Calculated properties

At the PET-OMAD-S (machine-learned potential) level, BaP$_2$Rh$_2$ (I4/mmm, #139) shows an elastic constant C44 of 41.57 GPa, a Poisson's ratio (Hill average) of 0.260, a longitudinal speed of sound in a polycrystal of 4.668 km/s, a transverse speed of sound in a polycrystal of 2.660 km/s and an elastic Debye temperature of 328.6 K. In experiments on it, the Debye temperature is 268 K (polycrystal, calorimetric, T^3 term of the specific heat).

At the PET-MAD-S 1.6 (machine-learned potential) level, ordered AlP$_{0.8}$Sb$_{0.2}$ (I$\bar{4}$, #82) shows an elastic constant C44 of 55.77 GPa, a highest zone-centre vibration of the computed cell of 418.8 cm⁻¹, a Poisson's ratio (Hill average) of 0.249, a Vickers hardness (empirical estimate) of 6.441 GPa, a longitudinal speed of sound in a polycrystal of 6.684 km/s and a transverse speed of sound in a polycrystal of 3.862 km/s.

At the SevenNet-0 (machine-learned potential) level, VZr$_2$ (P6/mmm, #191) shows an elastic constant C44 of 7.61 GPa, a Poisson's ratio (Hill average) of 0.403, a longitudinal speed of sound in a polycrystal of 4.512 km/s, a transverse speed of sound in a polycrystal of 1.821 km/s and an elastic Debye temperature of 226.9 K.

At the PET-OMat-S (machine-learned potential) level, Ca$_2$NiRh$_3$ (R$\bar{3}$m, #166) shows an elastic constant C44 of 49.51 GPa, a Poisson's ratio (Hill average) of 0.294, a longitudinal speed of sound in a polycrystal of 5.108 km/s, a transverse speed of sound in a polycrystal of 2.757 km/s and an elastic Debye temperature of 354.1 K.

At the PET-OMat-S (machine-learned potential) level, GeInN$_2$V$_4$ (P$\bar{6}$m2, #187) shows an elastic constant C44 of 107.0 GPa, a Poisson's ratio (Hill average) of 0.256, a longitudinal speed of sound in a polycrystal of 6.413 km/s, a transverse speed of sound in a polycrystal of 3.675 km/s and an elastic Debye temperature of 522.6 K.

At the PBEsol level, Cd$_6$S$_3$Se$_2$Te (R3m, #160) shows an elastic constant C44 of 13.12 GPa, a Poisson's ratio (Hill average) of 0.368, a longitudinal speed of sound in a polycrystal of 3.712 km/s, a transverse speed of sound in a polycrystal of 1.696 km/s and an elastic Debye temperature of 189.1 K.

According to MACE-MPA-0+D3(BJ) (machine-learned potential), BeCdGeS4 (I-4) has an elastic constant C44 of 38.51 GPa, a highest zone-centre vibration of the computed cell of 542.5 cm⁻¹, a Poisson's ratio (Hill average) of 0.293, a longitudinal speed of sound in a polycrystal of 4.753 km/s, a transverse speed of sound in a polycrystal of 2.573 km/s and an elastic Debye temperature of 313.2 K.

According to PET-OMat-S (machine-learned potential), AuRhSe$_2$ (R$\bar{3}$m, #166) has an elastic constant C44 of 4.83 GPa, a Poisson's ratio (Hill average) of 0.407, a longitudinal speed of sound in a polycrystal of 3.497 km/s, a transverse speed of sound in a polycrystal of 1.382 km/s and an elastic Debye temperature of 164.7 K.

According to SevenNet-0 (machine-learned potential), HfInNY$_2$ (P4/mmm, #123) has an elastic constant C44 of 32.78 GPa, a Poisson's ratio (Hill average) of 0.311, a longitudinal speed of sound in a polycrystal of 4.298 km/s, a transverse speed of sound in a polycrystal of 2.250 km/s and an elastic Debye temperature of 272.0 K.

At the PBEsol level, BeCu$_2$SnTe$_4$ (I$\bar{4}$, #82) shows an elastic constant C44 of 33.98 GPa, a Poisson's ratio (Hill average) of 0.302, a longitudinal speed of sound in a polycrystal of 3.865 km/s, a transverse speed of sound in a polycrystal of 2.060 km/s and an elastic Debye temperature of 230.3 K.

At the PET-MAD-S 1.6 (machine-learned potential) level, Br$_6$InLiNa$_2$ (R3, #146) shows an elastic constant C44 of 5.40 GPa, a Poisson's ratio (Hill average) of 0.254, a longitudinal speed of sound in a polycrystal of 2.519 km/s, a transverse speed of sound in a polycrystal of 1.447 km/s and an elastic Debye temperature of 155.0 K.

According to PET-OMat-S (machine-learned potential), V$_3$WZr$_2$ (R$\bar{3}$m, #166) has an elastic constant C44 of 18.83 GPa, a Poisson's ratio (Hill average) of 0.420, a longitudinal speed of sound in a polycrystal of 4.443 km/s, a transverse speed of sound in a polycrystal of 1.652 km/s and an elastic Debye temperature of 216.6 K.